| Compound | Space group | Case | Functional | Remark | Result | measured |
|---|---|---|---|---|---|---|
| tetragonal Y2ScInN | P4/mmm | - | DFT-PBEsol | - | elastic constant C33 192.7 GPa; elastic constant C44 78.58 GPa; Poisson's ratio (Hill average) 0.204; longitudinal speed of sound in a polycrystal 5.846 km/s; transverse speed of sound in a polycrystal 3.565 km/s; elastic Debye temperature 430.7 K | - |
| Cs3In3As2 | R-3m | - | rMGGAC | - | calculated band gap 0.0 eV | - |
| tetragonal CmSe2 | P4/nmm | - | MS-B86bl | - | net magnetic moment 2.3 μB/atom | - |
| hexagonal CsY2TlTe4 | P-6m2 | -1.2% biaxial strain in the (0001) plane | DFT-PBEsol | - | calculated smallest direct gap 1.613 eV | - |
| orthorhombic Fe3Pd2Ni | Imma | - | PBEsol+DMFT | - | largest lasting moment of a d shell in the paramagnet 2.683 μB; largest instantaneous moment of a d shell 2.854 μB | - |
| tetragonal CsTl2TaSe4 | I-42m | - | rVV10 | - | hole mass (harmonic mean over directions) 0.583 m_e | - |
| rhombohedral InGaCdO4 | R3m | - | rVV10 | - | calculated smallest direct gap 0.695 eV | - |
| monoclinic Cr2TiTe2Se2 | Cm | - | DFT-r2SCAN | - | calculated band gap 0.0 eV | - |
| orthorhombic ordered Sn0.5Ge0.5 | Pmma | - | GFN1-xTB (tight binding) | - | elastic Debye temperature 213.8 K | - |
| orthorhombic MgPt2Si2 | Cmcm | on the lattice of MgNi2Si2 | DFT-r2SCAN | - | density of states within about 0.4 eV of the Fermi level 0.251 states/eV per atom | - |
| Ni5Al4Ge | P4/mmm | - | WC | doubtful: it includes the strain energy of another functional's geometry | formation energy -0.6 eV/atom | - |
| CoIr2In3 | P-3m1 | - | PET-OMat-S (machine-learned potential) | - | elastic constant C44 31.80 GPa; Poisson's ratio (Hill average) 0.391; longitudinal speed of sound in a polycrystal 3.914 km/s; transverse speed of sound in a polycrystal 1.658 km/s; elastic Debye temperature 218.2 K | - |
| trigonal ordered MnSe0.5Te0.5 | P3m1 | on the lattice of Cd2SeTe | HISS | - | shear modulus (Hill average) 15.83 GPa; Young's modulus (Hill average) 41.40 GPa; elastic constant C11 57.93 GPa; elastic constant C12 26.33 GPa; elastic constant C13 22.59 GPa; elastic constant C33 63.79 GPa | - |
| tetragonal IrPtNi3Al5 | P4mm | +2.4% biaxial strain in the (001) plane | DFT-r2SCAN | - | strain normal to the (001) plane -3.137 % | - |
| monoclinic Na5HF4 | C2/m | - | DFT-HSE06 | - | volume 13 Å³/atom | - |
| nickeline (nickel arsenide) | - | +1.5% biaxial strain in the (10-10) plane | DFT (LDA) | without LO-TO splitting | highest zone-center phonon frequency 295 cm-1 | - |
| wurtzite zinc sulphide | - | +3.6% shear strain between [1-100] and [11-20] | DFT (LDA) | - | mean electron effective mass 0.17 m_e | unstrained ZnS (P63mc): electron mass 0.28 m_e (experimental value quoted from Madelung's 1992 compilation) |
| orthorhombic ordered Sc0.25In0.5Ga0.25N | Cmmm | - | HLE16 | - | mean electron effective mass 0.15 m_e | - |
| cubic Ni7Mg | Fm-3m | - | TM | - | calculated band gap 0.0 eV | - |
| hexagonal Ge3Sn2C3 | P-6m2 | - | rev-vdW-DF2 | - | calculated band gap 0.0 eV | - |
| C2H9N4O4Bi | Cc | - | SevenNet-0+D3(BJ) (machine-learned potential) | - | shear modulus (Hill average) 7.02 GPa; Young's modulus (Hill average) 19.02 GPa; Poisson's ratio (Hill average) 0.355 | - |
| tetragonal VCoGe | P4_2/mmc | - | DFT (LDA) | doubtful: it includes the strain energy of another functional's geometry | energy relative to the F-43m order 294.5 meV/atom | - |
| tetragonal Zr2Nb2FeCo | P42_12 | - | PET-OMat-S (machine-learned potential) | - | bulk modulus 140 GPa | - |
| monoclinic C4H7I2NS2 | Cc | +2.4% uniaxial strain along [010] | DFT-PBEsol | - | volume 16 Å³/atom | unstrained C4H7I2NS2 (Cc): volume 15.58 Å³/atom (293 K, diffraction) |
| tetragonal MgPbZn2Se4 | I-42m | - | BEEF-vdW | - | formation energy -0.7 eV/atom | - |
| Ca2V3O8 | C2/m | - | SevenNet-l3i5 (machine-learned potential) | - | volume 13 Å³/atom | - |
| hexagonal NaCaLuH6 | P-6 | +1.6% biaxial strain in the (11-20) plane, other dimensions held | PBEsol+D3(BJ) | - | mean electron effective mass 1.04 m_e | - |
| monoclinic TiTe3 (titanium tritelluride) | P2_1/m | +3% uniaxial strain along [100] | v2-sregTM | - | density of states within about 0.2 eV of the Fermi level 0.353 states/eV per atom | - |
| antiperovskite Li3SeH | - | +1% biaxial strain in the (111) plane, other dimensions held | DFT-HSE06 | - | mean distance to the nearest neighbour 2.134 Å; shortest distance from H to its first shell of neighbours 1.972 Å; longest distance from H to its first shell of neighbours 1.972 Å | - |
| hexagonal Ta2Cr2AlC3 | P6_3/mmc | -0.5% biaxial strain in the (0001) plane | PET-OMat-S (machine-learned potential) | - | energy relative to the unstrained cell 0.862 meV/atom; mean in-plane stress, positive in tension -2.396 GPa | - |
| L10 PtMn | - | +3% biaxial strain in the (100) plane | DFT-PBEsol | - | largest spin moment on one atom 3.625 μB; energy relative to the unstrained cell 31.31 meV/atom; mean in-plane stress, positive in tension 11.49 GPa | unstrained PtMn (P4/mmm): ordered moment 4.3 μB (for Mn, neutron diffraction) |
| orthorhombic Mn5Ir | Cmmm | - | MACE-MPA-0 (machine-learned potential) | - | shear modulus (Hill average) 96.58 GPa; Young's modulus (Hill average) 239.2 GPa; Poisson's ratio (Hill average) 0.238; longitudinal speed of sound in a polycrystal 5.093 km/s; transverse speed of sound in a polycrystal 2.985 km/s; elastic Debye temperature 431.3 K | - |